PBEsol+SOC predicts that iron(II) sulfide (FeS) [P6̄m2] (at 12 GPa) (remark: not the ground state) has a net spin moment of 0.93 μB per atom.
r²SCAN predicts that Au₂Co₂TeO₆ [C2/m] has a minimum first-shell coordination distance d_min of Te of 1.908 Å and a distance from Te to its farthest first-shell neighbor of 1.983 Å.
rVV10 predicts that C₆H₅FN₂ [P1̄] has a mean atomic volume of 10.0 A^3/atom.
r²SCAN gives Rb₂InGaAs₂O [Cm] (at 2 GPa) an electron effective mass of 0.30 m_e.
PBEsol predicts that MgLaScO₄ [Aem2] has a mean atomic volume of 12.5 A^3/atom.
PBEsol+DMFT gives CoInNi4 [Pm] a maximum long-time d-shell magnetic moment in the paramagnetic phase of 1.224 μB, a largest unscreened (instantaneous) d-shell local moment of 1.713 μB and a mass enhancement m*/m of 2.884.
BEEF-vdW predicts that TiVB₂ [Pmc2₁] has a mean atomic volume of 9.8 A^3/atom.
PBEsol predicts that a nanosheet of indium monoselenide (InSe) (-0.8% uniaxial strain along a shortest lattice vector) has an electron affinity (EA) of 4.33 eV.
RPA@PBEsol gives RuCo₄NiTi₂ [R3̄m] (remark: doubtful: it includes the strain energy of another functional's geometry) a formation energy per atom of -0.10 eV per atom.
In experiments on unstrained NbO (Pm-3m), the band gap is 0 eV (a metal, no gap). rMGGAC gives niobium monoxide (NbO) [Pm3̄m] (+1.5% uniaxial strain along [111], other dimensions held) a computed energy band gap of 0.00 eV.
PBEsol gives LaPtAlGe [Cmcm] a mean atomic volume of 20.7 A^3/atom.
HSE06 gives BS [Fmm2] (on the lattice of BSe) a computed lowest direct bandgap of 3.609 eV and an optical transition energy (median) of 7.676 eV.
PBEsol gives Mg₅Ir₆Al [Immm] a Debye temperature ΘD from the average sound velocity of 343.8 K.
r²SCAN+rVV10 gives RuSe₄ [C2/m] a near-Fermi-level density of states (DOS, window half-width ≈ 0.2 eV) of 0.271 states/eV per atom.
PBEsol predicts that La3Si4Sn2 [C2/m] has a mean atomic volume of 23.9 A^3/atom.
PBEsol gives Co7LiCu4 [Pmm2] a D_calc of 8.646 g/cm³, an avg. NN distance rNN of 2.416 Å, a unit-cell edge length a of 2.462 Å, a lattice parameter b of 7.460 Å, a cell length c of 7.043 Å and a mean distance between the cobalt site and the 12 closest atoms of 2.468 Å.
MACE-MPA-0 (machine-learned potential) predicts that Sr₂UCu₂S₅ [C2/m] (+2% uniaxial strain along [001]) has a strain-induced change in total energy of 1.645 meV per atom and a uniaxial tensile stress (negative in compression) of 1.164 GPa.
PBEsol gives Hf₂Ti₂MoIr₃ [I4̄m2] a formation energy per atom of -0.77 eV per atom.
PET-MAD-S 1.6 (machine-learned potential) predicts that Cs₂RbCd₁₂As₉ [Cmmm] has a mean atomic volume of 27.7 A^3/atom.
r²SCAN predicts that CsNaZnS₂ [C2/c] (+3% uniaxial strain along [100]) has an electron effective mass of 0.28 m_e.
HSEsol gives HfTi₂Cr₂N₅ [R3m] (R3m order with 10% unlike pairs) (remark: not the ground state) a maximum atom-resolved spin moment of 2.620 μB.
PBEsol+DMFT predicts that LaCoZn₆ [P4/mmm] (remark: not the ground state) has a maximum long-time d-shell magnetic moment in the paramagnetic phase of 0.534 μB, a largest unscreened (instantaneous) d-shell local moment of 1.379 μB and a mass enhancement m*/m of 1.321.
PET-OMat-S (machine-learned potential) gives Mo3GaC2 [P63/mmc] a mean atomic volume of 12.4 A^3/atom.
r²SCAN predicts that Cs2InH5 [P4/mmm] has a formation energy per atom of -0.17 eV per atom.